Crystal & Symmetry & Case & experiment & Functional & Remark & Cell volume per atom [A^3/atom] \\
\hline
Pd$_{2}$NiAu & P3m1, No. 156 & - & - & DFT (PBEsol) & - & 14.3 \\
SbS & P-3m1 & -0.5% biaxial strain in the (0001) plane & - & r2SCAN+D3(BJ) & - & 25.6 \\
C$_{14}$H$_{14}$N$_{4}$O$_{6}$ & P$\bar{1}$, No. 2 & - & volume 9.08 Å³/atom (100 K, diffraction) & r2SCAN+rVV10 & - & 8.6 \\
CsAlS2 & C2/c & -0.75% uniaxial strain along [010] & - & DFT (PBEsol) & - & 29.9 \\
CuSrTeF & P4/nmm, No. 129 & - & - & hybrid DFT (HSE06) & - & 21.0 \\
SnPbSe$_{3}$ & Amm2, No. 38 & - & - & MACE-MPA-0 (machine-learned potential) & doubtful: it relaxed to a cell whose proportions differ from the given one's by over 8% & 32.2 \\
Sn2BiScSe2S3 & Cm & +3.6% biaxial strain in the (001) plane & - & DFT (r2SCAN) & - & 28.6 \\
FePd3Cu & Cmcm & - & - & MACE-MPA-0 (machine-learned potential) & - & 14.2 \\
GaCdAgTe$_{2}$Se & Cc, No. 9 & (100)-plane biaxial strain: +3% & - & hybrid DFT (HSE06) & - & 31.4 \\
M'-type TaYO$_{4}$ & - & - & volume 12.25 Å³/atom (diffraction) & hybrid DFT (HSE06) & - & 12.3 \\
Y$_{5}$P & R$\bar{3}$m, No. 166 & - & - & SevenNet-l3i5 (machine-learned potential) & - & 30.0 \\
Al$_{2}$Se$_{5}$ & C2/m, No. 12 & P = 4.5 GPa & - & PET-MAD-S 1.6+D3(BJ) (machine-learned potential) & - & 21.9 \\